Cu2MnS3 (Fdd2) was studied in r2SCAN, where its volume equals 18.2 Å³/atom. NiAs-type beryllium selenide was studied in r2SCAN+rVV10, where its D_calc equals 4.96 g/cm³, its E_hull (compound itself excluded from the hull) equals 544 meV per atom and its atomisation energy per atom equals 3.69 eV atom⁻¹. Measurements on BeSe (F-43m) find a cohesive energy of 725 kJ/mol, or 3.76 eV per atom (heats of formation). Measurements on BeSe (sphalerite, F-43m) find a density of 4.315 g/cm³. CsAg3Te3 (Pm-3n) was studied in r2SCAN, where its computed E_g equals 0.00 eV. TaI2Br2 (Immm) was studied in HSE06+D3, where its computed E_g equals 1.77 eV. monazite-type yttrium phosphate was studied in r2SCAN, where its volume equals 11.3 Å³/atom. Experiment gives YPO4 (I41/amd) a volume of 11.90 Å³/atom (diffraction). Within r2SCAN, with independent particles, Cu3PtY4 (Pmm2) is found to have a thin-film extinction coefficient (k) at λ = 365 nm of 1.93 and a thin-film refractive index (n) at λ = 365 nm of 2.04. Within PBEsol+U, on the structure from r2SCAN, SnMnLi2Se4 (Pc) is found to have an ε_∞ of 5.77. Rh7Zr4Ge6 (Im-3m) was studied in r2SCAN, where its shear modulus of elasticity equals 96 GPa and its Young's modulus equals 246 GPa. Within HSE06, AlDyCO (P6_3mc) (remark: 4f levels left out) is found to have a computed E_g of 2.13 eV. Within r2SCAN+U, V3TiO9 (Cc) is found to have a K_0 of 41 GPa. Within r2SCAN+rVV10, a (111)-oriented surface of BiGaLaSb (C222_1) is found to have a surface energy σ of 0.78 J/m². RuCa3NaO6 (R-3c) was studied in r2SCAN, where its net magnetic moment μ equals 0.00 μB/atom.